{"formula": "hexagonal Ba5Sb3", "sg": "P63/mcm", "xc": "r2SCAN+rVV10", "pressure coefficient of the highest-frequency mode [cm-1/GPa]": 5.1, "γi of the highest-frequency mode": 1.10, "γ_min for phonon modes with ω ≥ 50 cm-1": -0.3, "bulk modulus B [GPa]": 27}
{"formula": "hexagonal Al3Sc3C2O5", "sg": "P63/mmc", "xc": "r²SCAN", "pressure coefficient of the highest-frequency mode [cm-1/GPa]": 5.1, "γi of the highest-frequency mode": 1.22, "γ_min for phonon modes with ω ≥ 50 cm-1": 0.4, "bulk modulus B [GPa]": 195}
{"formula": "monoclinic CsAsF4", "sg": "P21", "xc": "r²SCAN", "pressure coefficient of the highest-frequency mode [cm-1/GPa]": 3.4, "γi of the highest-frequency mode": 0.07, "γ_min for phonon modes with ω ≥ 50 cm-1": -0.15, "bulk modulus B [GPa]": 14}
{"formula": "cubic ZnO2", "xc": "r²SCAN", "pressure coefficient of the highest-frequency mode [cm-1/GPa]": 3.4, "γi of the highest-frequency mode": 0.63, "γ_min for phonon modes with ω ≥ 50 cm-1": 0.1, "bulk modulus B [GPa]": 164, "experimental value": "ZnO2 (Pa-3): bulk modulus = 174 GPa (nanostructure, compression to 36 GPa at room temperature)"}
{"formula": "hexagonal Zn5Ca", "sg": "P6/mmm", "xc": "r²SCAN", "pressure coefficient of the highest-frequency mode [cm-1/GPa]": 5.9, "γi of the highest-frequency mode": 1.81, "γ_min for phonon modes with ω ≥ 50 cm-1": 0.5, "bulk modulus B [GPa]": 73}
{"formula": "langasite-type Ga5La3GeO14", "xc": "r²SCAN", "pressure coefficient of the highest-frequency mode [cm-1/GPa]": 4.7, "γi of the highest-frequency mode": 0.88, "γ_min for phonon modes with ω ≥ 50 cm-1": -1.0, "bulk modulus B [GPa]": 146}
{"formula": "AgCr2Te4", "sg": "Fd-3m", "xc": "r2SCAN+rVV10", "pressure coefficient of the highest-frequency mode [cm-1/GPa]": 6.9, "γi of the highest-frequency mode": 1.68, "γ_min for phonon modes with ω ≥ 50 cm-1": -0.1, "bulk modulus B [GPa]": 59}
{"formula": "cubic Gd3CCl3", "sg": "I4132", "xc": "r²SCAN", "pressure coefficient of the highest-frequency mode [cm-1/GPa]": 7.5, "γi of the highest-frequency mode": 1.02, "γ_min for phonon modes with ω ≥ 50 cm-1": 0.4, "bulk modulus B [GPa]": 53}
{"formula": "cubic ordered Mg0.75Zn0.25O", "sg": "Pm-3m", "xc": "r²SCAN", "pressure coefficient of the highest-frequency mode [cm-1/GPa]": 3.8, "γi of the highest-frequency mode": 1.23, "γ_min for phonon modes with ω ≥ 50 cm-1": 0.63, "bulk modulus B [GPa]": 173}
{"formula": "fluorite-type PtGa2", "sg": "Fm-3m", "xc": "r²SCAN", "pressure coefficient of the highest-frequency mode [cm-1/GPa]": 2.4, "γi of the highest-frequency mode": 2.00, "γ_min for phonon modes with ω ≥ 50 cm-1": 2.0, "bulk modulus B [GPa]": 135}
{"formula": "hexagonal WSe2", "sg": "P63mc", "xc": "r2SCAN+rVV10", "pressure coefficient of the highest-frequency mode [cm-1/GPa]": 2.5, "γi of the highest-frequency mode": 0.28, "γ_min for phonon modes with ω ≥ 50 cm-1": 0.15, "bulk modulus B [GPa]": 35, "experimental value": "WSe2 (P63/mmc): bulk modulus = 72 GPa"}
{"formula": "Ba3Bi2Te2S4", "sg": "R-3m", "xc": "r2SCAN+rVV10", "pressure coefficient of the highest-frequency mode [cm-1/GPa]": 5.3, "γi of the highest-frequency mode": 0.74, "γ_min for phonon modes with ω ≥ 50 cm-1": 0.38, "bulk modulus B [GPa]": 36}
{"formula": "tetragonal AlAg2BS4", "sg": "I-4", "xc": "r²SCAN", "pressure coefficient of the highest-frequency mode [cm-1/GPa]": 9.5, "γi of the highest-frequency mode": 1.31, "γ_min for phonon modes with ω ≥ 50 cm-1": 0.72, "bulk modulus B [GPa]": 83}
{"formula": "triclinic NiCaP2O7", "sg": "P-1", "xc": "r2SCAN+U", "pressure coefficient of the highest-frequency mode [cm-1/GPa]": 6.0, "γi of the highest-frequency mode": 0.41, "bulk modulus B [GPa]": 81}
{"formula": "orthorhombic CaO3", "sg": "Aea2", "xc": "r²SCAN", "pressure coefficient of the highest-frequency mode [cm-1/GPa]": 2.6, "γi of the highest-frequency mode": 0.23, "γ_min for phonon modes with ω ≥ 50 cm-1": -1.1, "bulk modulus B [GPa]": 79}
{"formula": "trigonal BaBAsO5", "sg": "P3121", "xc": "r²SCAN", "pressure coefficient of the highest-frequency mode [cm-1/GPa]": 5.7, "γi of the highest-frequency mode": 0.42, "γ_min for phonon modes with ω ≥ 50 cm-1": -5.7, "bulk modulus B [GPa]": 83}